Calculated properties

formula, symmetry, system, functional, calculated E_g^dir [eV], lab value
Bi2Sb2S3Se3, "R3m, No. 160", uniaxial strain ε = +0.5% along [1-100], r2SCAN+D3(BJ), 0.499, -
As2Se5, Fdd2, -, PBEsol, 1.511, -
TiO2 (titanium dioxide), "P42/nmc, No. 137", -, GW (G0W0 from PBE), 3.886, "TiO2 (anatase, I41/amd): smallest direct gap 3.5 eV"
LiI (lithium iodide), "Fm-3m, No. 225", -, PBE0@PBE, 6.175, band gap 6.1 eV (NaCl structure)
Ca2SnO4 (calcium orthostannate), "P21/c, No. 14", -, r²SCAN, 3.249, Ca2SnO4 (Pbam): band gap 5.05 eV
LaAlO3 (lanthanum aluminate), "I4/mcm, No. 140", -, r²SCAN, 4.079, "LaAlO3 (R-3c): band gap 5.6 eV (single crystal, optical measurement)"
CdS (cadmium sulfide), "P63/mmc, No. 194", -, HSE06, 1.635, CdS (P63mc): band gap 2.42 eV (bulk)
LiScBi2O7, "C2, No. 5", -, HSE06, 1.927, -
MgZn2O3, "Cm, No. 8", +2.4% biaxial strain parallel to (100), mBJ, 3.202, "MgZn2O3 (alloy, P63mc): band gap 3.99 eV (film, optical transmission)"
rhombohedral BiAlO3, "R3c, No. 161", -1% biaxial strain parallel to (0001), HSE06@PBE, 4.064, -
LaH2F, "P6/mmm, No. 191", uniaxial strain ε = +2% along [11-20], HSE06@PBE, 3.146, -
trigonal selenium, -, -, LDA, 0.244, smallest direct gap 1.95 eV (at an unstated temperature)
GaAl3P2As2, "Pm, No. 6", uniaxial strain ε = +1.6% along [001], GW (G0W0 from PBE), 2.038, -
SrZrO3, Cm, -, GLLB-SC, 6.839, -
HfO2 (hafnium oxide), "Pbca, No. 61", -, HSEsol, 5.825, "HfO2 (monoclinic, P21/c): smallest direct gap 5.61 eV (powder, 300 K, diffuse reflectance)"
LiBaGaP2, "I-4m2, No. 119", uniaxial strain ε = +2% along [001], GW (G0W0 from PBE), 1.196, -
MgB2Cl8, "P-3m1, No. 164", -, PBE0@PBE, 5.735, -
Mg2Cd2Se3Te, "P3m1, No. 156", +1.2% biaxial strain parallel to (0001), PBEsol, 0.840, -
HfZr2TiO8, "Cmmm, No. 65", -2% biaxial strain parallel to (001), HSE06, 4.209, -
Li7NbO6, "R3, No. 146", -2% biaxial strain parallel to (0001), r²SCAN, 4.575, -
zincblende zinc sulfide, -, -, HSE06, 3.475, "band gap 3.6 eV (β, 0 K)"
Ca5As3H, "P63/mcm, No. 193", "ε_biax = +2% in the (0001) plane, all other strains zero", LDA, 0.299, -
2H-copper aluminum oxide, -, -3.6% biaxial strain parallel to (0001), HSE06+D3(BJ), 3.831, -
ordered Mg0.5Cd0.5Te, "P-4m2, No. 115", cell parameters taken from MgMnTe2, HSE06, 2.547, -
BaSrHfTiO6, "Pmmm, No. 47", "ε_biax = +2% in the (100) plane, all other strains zero", HSE03, 3.678, -
monoclinic zinc tungstate, -, uniaxial strain ε = +1% along [010], PBE, 2.858, -
BaSn3O4, "Cm, No. 8", -, GW (G0W0 from PBE), 1.203, -
Ta2O5 (tantalum pentoxide), "Pmm2, No. 25", "ε_biax = +3.6% in the (001) plane, all other strains zero", PBE0@PBE, 4.841, "unstrained Ta2O5 (Amm2): band gap 4.0 eV (powder, diffuse reflectance)"
LiGaSTe, "R3m, No. 160", -, HSE06@PBE, 2.401, -
ordered W0.5Mo0.5Se2, -, "2D form, cell parameters taken from WMoS4", LDA, 1.390, -
wurtzite ZnSe, P63mc, -, PBE, 1.182, "band gap 2.8 eV (wurtzite, 0 K, direct)"
LiCaN, "Pnma, No. 62", "ε_biax = +2% in the (001) plane, all other strains zero", HSE06@PBE, 2.406, -